DFT results

At the PBE level, SnGe$_3$S$_4$ (Cmmm, no. 65) shows a cell volume per atom of 21 Å³ per atom. According to PBEsol, Al$_3$GaN$_4$ (Pm$\bar{3}$m, no. 221) (at 8 GPa) has an a of 4.058 angstrom, a theoretical density of 5.137 g/cm³, a mean nearest-neighbor separation of 2.029 angstrom, a minimum first-shell distance around Al of 2.029 angstrom, a first-shell Al bond distance (max.) of 2.029 angstrom and a volumetric strain of -2.904 %. At the rev-vdW-DF2 level, WMoO$_6$ (Pm, no. 6) (-2% biaxial strain in the (001) plane) (remark: doubtful) shows a m$_e$* of 0.54 mₑ. At the PBE level, CoNiGe$_2$ (Pmn2$_1$, no. 31) (on the lattice of CoNiSi2) shows a DOS within ~0.2 eV of E$_F$ of 0.358 states/eV per atom. According to rev-vdW-DF2, GeBiSbTe4 (R3m, #160) (-0.5% isotropic strain within the (0001) plane) (remark: doubtful: the gap is so narrow that the bands may be inverted) has a m$_e$* of 0.12 mₑ. According to LDA, MgCdSSe (R3m, no. 160) has a theoretical lowest direct band-gap energy E$_{dir}$ of 1.558 eV. At the PBEsol level, ScCu$_2$InO$_4$ (C2/m, no. 12) (-4.5% biaxial strain in the (010) plane) shows a m$_e$* of 0.54 mₑ. According to PBEsol, edgarbaileyite (Hg$_6$Si$_2$O$_7$) (-1% biaxial strain in the (010) plane) has a cell volume per atom of 17 Å³ per atom. Experiment gives unstrained Hg6Si2O7 (C2/m) a volume of 16.74 Å³/atom (diffraction). At the PBE level, ZrTiSi$_4$ (Amm2, no. 38) (+2% biaxial strain in the (001) plane) shows a DOS within ~0.2 eV of E$_F$ of 0.258 states/eV per atom. At the LDA level, TiSi$_3$C$_4$ (P3m1, no. 156) (-4.5% uniaxial strain along [11-20]) shows a m$_e$* of 0.47 mₑ. At the GFN1-xTB (tight binding) level, 6H-SiC (P63mc) shows a cell volume per atom of 11 Å³ per atom. Experimentally, SiC (P63mc) has a volume of 10.36 Å³/atom (6-layer polytype, diffraction). According to PBEsol, HfZrS4 (R-3m) has a formation energy per atom of -1.4 eV/atom.